First-principles data

Calculations on the (100) surface of GaIn2Te2Se (I4mm) (6.3 Å thick) with r2SCAN+D4 yield a mean density of states in a window of roughly ±0.2 eV centred on E_F of 0.253 states/eV per atom.
With HSE06, we obtain for a (110) slab of Ga3RhSc4 (~9 Å thick, outermost Ga replaced by Al) a mean density of states in a window of roughly ±0.2 eV centred on E_F of 0.504 states/eV per atom.
Calculations on Mg substituting for Sn (site 1 of 3) in Sn3Si11C2 (P3m1) (1 in 9) with r2SCAN yield a substitution energy of 0.17 eV.
With PET-MAD-S 1.6 (machine-learned potential), we obtain for an iridium-for-ruthenium substitution in Al3Ru4Mo (I4/mmm) (substitution level 1/16) a substitution energy of -0.52 eV.
Calculations on the (10-10) surface of ZnPtSr (P-62m) (18.8 Å thick) with HSE06 yield a mean density of states in a window of roughly ±0.2 eV centred on E_F of 0.256 states/eV per atom.
Calculations on NbTa2SbO10 (Pm) with PBEsol yield a ΔE_f of -2.36 eV per atom.
With r2SCAN, we obtain for Ag substituting for Zr in ZrTiSe4 (P2/m) (1 in 4) a mean density of states in a window of roughly ±0.4 eV centred on E_F of 0.292 states/eV per atom.
Calculations on a neutral missing platinum atom (next to 4 Fe, 6 Ni and 2 Pt) in Ni3Pt3Fe2 (F222) (32-atom host supercell) with PBEsol (remark: doubtful: it relaxed to a cell whose proportions differ from the given one's by over 8%) yield a mean density of states in a window of roughly ±0.4 eV centred on E_F of 0.916 states/eV per atom, an electron spin polarization in an energy window around E_F of -49.24 %, a total magnetic moment per cell of 37.03 μ_B and a largest local spin magnetic moment μ_spin of 3.123 μ_B.
With r2SCAN, we obtain for a zinc-for-platinum substitution (next to 2 Al, 4 Pt, 4 Sc and 1 Si) in AlPt4Sc2Si (Amm2) (substitution level 1/24) a substitution energy of 1.35 eV.
With r2SCAN, we obtain for a (001) film of Ti2Nb (about 13 Å thick) a WF of 3.33 eV.
Calculations on the (100) surface of magnesium sesquicarbide (Pnnm) (7.9 Å thick) with PBEsol yield a surface energy per unit area of 1.49 J/m^2.
Calculations on the (11-20) surface of Ga2BP3 (P3m1) (7.3 Å thick) with WC yield an ionization energy of 5.39 eV.
With r2SCAN+D4, we obtain for a neutral missing nitrogen atom (site 3 of 4) in AlInN2 (Pmn21) (32-atom host supercell) (remark: doubtful: the moment doesn't fit the electron count, so bands are partly filled on this k-mesh) a total magnetic moment per cell of 0.629 μ_B and a largest local spin magnetic moment μ_spin of 0.029 μ_B.
Experimentally, undoped Pb2RbBr5 (tetragonal layered, I4/mcm) has an optical gap of 3.51 eV (powder, optical absorption spectroscopy). Calculations on a neutral missing rubidium atom in Pb2RbBr5 (I4/mcm) (32-atom host supercell) with N12 yield a theoretical largest eigenvalue gap in the neighborhood of the Fermi level of 3.087 eV and a theoretical occupied-unoccupied gap of 0.000 eV.
Calculations on Sc2GaAlN4 (Pm) with HSE06 yield a theoretical largest eigenvalue gap in the neighborhood of the Fermi level of 3.804 eV and a theoretical occupied-unoccupied gap of 3.804 eV.
Calculations on a bromine-for-selenium substitution (site 1 of 3) in Sn2TaS3Se3 (P3m1) (doped with 16.7% bromine) with HSE06+D3(BJ) yield a mean density of states in a window of roughly ±0.4 eV centred on E_F of 0.241 states/eV per atom.